{"compound": "Ga2AlN3 (gallium aluminum nitride)", "space_group": "Cc", "system": "P substitutional on N (site 2 of 3), 1 in 24", "method": "LDA", "theoretical largest gap near E_F [eV]": 2.171, "theoretical energy of the lowest unoccupied state relative to the highest occupied state [eV]": 2.171, "lab value": "Ga2AlN3 (alloy, P63mc): band gap 4.09 eV (film, photoluminescence peak)"}
{"compound": "WSe2", "system": "sheet", "method": "PBEsol", "theoretical largest gap near E_F [eV]": 1.679, "theoretical energy of the lowest unoccupied state relative to the highest occupied state [eV]": 1.679}